Simulation summary

Crystal  Symmetry  Case  Functional  Remark  Highest phonon wavenumber at q = 0 (without LO–TO splitting) [cm⁻¹]  experiment
chalcopyrite ZnGeAs2  -  -  LDA  without LO-TO splitting  277  highest zone-centre phonon 276 cm⁻¹ (room-temperature micro-Raman)
TiBiS2  P-6m2  [11-20], [0001] shear strain component = +3.6%  r2SCAN  without LO-TO splitting  390  -
MgPb4Se5  C2/m  -  r2SCAN  without LO-TO splitting  190  -
CdSnS2  R-3m  -  r2SCAN  without LO-TO splitting  253  -
Ag8CuNi  Cmmm  +3% biaxial strain in the (001) plane  EAM (force field)  without LO-TO splitting  192  -
Mg2HgZn2Te5  I-4m2  at 1.5 GPa  r2SCAN  without LO-TO splitting  306  -
Ga5AlSb6  C222  -  r2SCAN  without LO-TO splitting  316  -
Pb4SSe2Te  C2/m  -  r2SCAN  without LO-TO splitting  172  -
WMoS4  P-6m2  -2% uniaxial strain along [11-20]  PET-OMAD-S+D3(BJ) (machine-learned potential)  without LO-TO splitting  475  -
SrAg2Se2  P-3m1  -  PET-OMAD-S (machine-learned potential)  without LO-TO splitting  164  -
Mg3CdO4  R-3m  -  PBEsol  without LO-TO splitting  614  -
Cu2HgGeSSe3  Cm  -  PET-MAD-S 1.6 (machine-learned potential)  without LO-TO splitting  316  -
Zr2TiMo3N6  P312  -  HSE06  without LO-TO splitting  640  -
Co2SiGe2  P-3m1  -  HISS  without LO-TO splitting  329  -
NaRb2N  C2  -  PBEsol  without LO-TO splitting  381  -
Zr2CoIr3In2  C222  (010)-plane biaxial strain: +2%  r2SCAN  without LO-TO splitting  240  -
InBiS2  R3m  -  PBEsol  without LO-TO splitting  228  -
Mg4Te3Se  Amm2  -  PBEsol  without LO-TO splitting  286  -
LaOBr  P4/nmm  -  PBEsol  without LO-TO splitting  444  -
W3B2  P4/mbm  -  HISS  without LO-TO splitting  627  -
alpha-PbO2-type GeO2  -  [001], [010] shear strain component = +3.6%  HSE06  without LO-TO splitting  838  unstrained GeO2 (rutile, P42/mnm): highest zone-centre phonon 870 cm⁻¹ (single crystal, B2g, Raman)
Mg3Rh3In  R-3m  -  PET-OMat-S (machine-learned potential)  without LO-TO splitting  309  -
HfSi2  Cmcm  on the lattice of NbSi2  r2SCAN  without LO-TO splitting  505  -
MgRuZn  Imma  -  PBEsol  without LO-TO splitting  323  -
Ta5Pt  C2/m  +1.5% biaxial (100) strain at constant perpendicular cell length  PBEsol  without LO-TO splitting  177  -
InAu2Sb  Pm  -  HSE06  doubtful: it relaxed to a cell whose proportions differ from the given one's by over 8%; without LO-TO splitting  140  -
PbSn  R-3m  uniaxial [1-100] strain of -2%  PBEsol  without LO-TO splitting  161  -
MnRhPtSn  F-43m  -  PET-OMat-S (machine-learned potential)  without LO-TO splitting  179  -
LaHS2  P21/m  -3% [100] uniaxial strain, lateral dimensions fixed  PBEsol  without LO-TO splitting  2555  -
ZnO  F-43m  uniaxial [110] strain of -2.4%  Tersoff (force field)  without LO-TO splitting  660  ZnO (P63mc): highest zone-centre phonon 552 cm⁻¹ (the silent B1 mode, at 10 K, by inelastic neutron scattering, on a single crystal)
Ca6PtAg  Amm2  +2.25% uniaxial strain along [010]  PET-OMAD-S (machine-learned potential)  without LO-TO splitting  195  -
MnNiAl  P4/nmm  -  PBEsol  without LO-TO splitting  355  -